1. 1T-PtS₂ (P3̄m1), point defect Sc_Pt, substitution level 1/9: rSCAN (remark: doubtful: it includes the strain energy of another functional's geometry) energy of substitution -2.93 eV
2. K₂NaSbCl₆ (R3): hybrid DFT (HSE06) cell parameter a 7.504 Å, lattice parameter c 18.58 Å
3. TiAs (P2₁3), (0 0 1) surface, thickness t = 7.5 Å: r2SCAN+SOC (remark: doubtful: it includes the strain energy of another functional's geometry) surface energy per unit area 0.43 J/m^2
4. palmierite-type Sr₃V₂O₈: HISS calculated maximum gap around the Fermi energy 6.010 eV, calculated energy separation between the highest filled and lowest empty states 6.010 eV [measured: band gap = 3.45 eV (powder, 295 K, UV-visible diffuse reflectance)]
5. CaFeIrP₂ (I4̄m2): PET-OMat-S (machine-learned potential) formation energy -0.81 eV atom⁻¹
6. Mn₃Cu₃Se₈ (R3̄m): optB86b-vdW average DOS within approximately ±0.4 eV of the Fermi level 0.588 states/eV per atom, spin polarisation near the Fermi level -14.65 %, largest on-site spin moment 2.535 μB
7. HfZrNi4 (F-43m), neutral Ni-on-Zr antisite, 24-atom cell: DFT (r2SCAN) average DOS within approximately ±0.4 eV of the Fermi level 0.778 states/eV per atom
8. Hf2Co4Ga3 (C2/m), (010) surface, 6.4 Å film: DFT (PBEsol) average nearest-neighbor distance ⟨dNN⟩ 2.445 Å, distance between the top and bottom atomic planes of the slab 4.837 Å, minimum interatomic distance 2.406 Å
9. Zr3AuN (Pm-3m): DFT (r2SCAN) cell parameter a 4.446 Å, crystallographic density Dx 9.158 g/cm³, average nearest-neighbor distance ⟨dNN⟩ 2.407 Å, average distance between Zr and its 2 nearest neighbours 2.223 Å
10. SrNi₂Ge (R3̄m), (112̄0) surface, thickness t = 8.2 Å: DFT (r2SCAN) surface energy per unit area 1.24 J/m^2
11. SrAu₂SnSe₄ (I222), (1 0 0) surface, thickness t = 10.2 Å: PET-OMat-S (machine-learned potential) surface energy per unit area 0.53 J/m^2
12. Bi4Se3O4 (Amm2): DFT (PBEsol) formation energy -0.92 eV atom⁻¹
13. CsRbHOCl (Cm), (0 1 0) surface, thickness t = 8.6 Å: r2SCAN+D4 surface energy per unit area 0.29 J/m^2
14. Ti₂CdAu (P2₁/m): DFT (r2SCAN) cell parameter a 6.368 Å, lattice parameter b 3.271 Å, lattice parameter c 13.59 Å, crystallographic density Dx 9.505 g/cm³, average nearest-neighbor distance ⟨dNN⟩ 2.776 Å, angle between the a and c axes of the conventional cell 90.13 deg
15. Hg₆Zn₁₁FeSe₁₈ (P31m): DFT (r2SCAN) cell parameter a 7.100 Å, lattice parameter c 20.54 Å
16. CsPbInCl6 (P312): rev-vdW-DF2 (remark: doubtful: it includes the strain energy of another functional's geometry) formation energy -1.47 eV atom⁻¹